We ran PET-OMAD-S (machine-learned potential) on AlScO3 in C2/m (at 12 GPa) and found that its V/N is 9.3 A^3/atom. In the lab, AlScO3 (Pnma) at ambient pressure shows a volume of 9.30 Å³/atom (293 K, diffraction).
We ran PBE on rhombohedral AlO₆V₃ in R3 and found that its V/N is 20.0 A^3/atom.